First-principles data

- Co<sub>8</sub>Nb<sub>3</sub>Ti (space group #115): PBE+rVV10L magnetic moment per atom 0.20 μB/atom
- NbZrHfSe<sub>6</sub>, 2D sheet, both in-plane lattice constants changed by +0.75%: WC workfunction 5.23 eV
- Al<sub>2</sub>GaN<sub>3</sub> (space group #36): B3LYP calculated E<sub>g</sub>^dir 5.093 eV [lab value: Al2GaN3 (alloy, P63mc): band gap 4.87 eV (film, optical transmittance and reflectance)]
- Y10Ge3Si3 (space group P-62m), -1.5% uniaxial strain along [0001]: DFT-PBEsol calculated bandgap energy 0.00 eV